DFT results

r2SCAN predicts that titanium(IV) oxysulfate (space group Cc) has a theoretical density of 3.15 g/cm³, a signed distance to the hull of all other phases (positive above) of 23 meV per atom and an E_coh of 5.32 eV per atom. Experiment gives TiO(SO4) (phase not stated) a density of 2.96 g/cm³. r2SCAN+U gives FeScGa2O6 (space group R3) a theoretical density of 5.43 g/cm³ and a signed distance to the hull of all other phases (positive above) of 56 meV per atom. r2SCAN predicts that BaPtN (space group P4_2/mmc) has a ρ(300 K) for 8 nm × 8 nm wire from r2SCAN of 6.5 micro-ohm cm. r2SCAN predicts that YRh5 (space group P6/mmm) (remark: the magnetic order is undecided) has a magnetic moment per atom of 0.00 μ_B/atom. time-dependent LDA predicts that AcB3S6 (space group R3) has a position of the main maximum of −Im(1/ε) in TD-DFT of 24.1 eV. PBEsol gives AuCu3-type ThSn3 (space group Pm-3m) an average volume per atom of 25.8 Å³/atom. In experiments on it, the volume is 26.31 Å³/atom (diffraction). r2SCAN predicts that Cd3ZnGe4O12 (space group I4_1/a) has an electron DOS mass of 0.26 m0, an electron effective mass in the lightest direction of 0.27 m0, a maximum directional electron effective mass of 0.27 m0, a splitting between the lowest and next conduction bands at the conduction band minimum of 2.95 eV, a valence-band DOS effective mass of 23.47 m0 and a minimum eigenvalue of the hole effective-mass tensor of 26.13 m0. r2SCAN gives Mg3V6C2N6 (space group P-31m) a magnetic moment per atom of 0.00 μ_B/atom.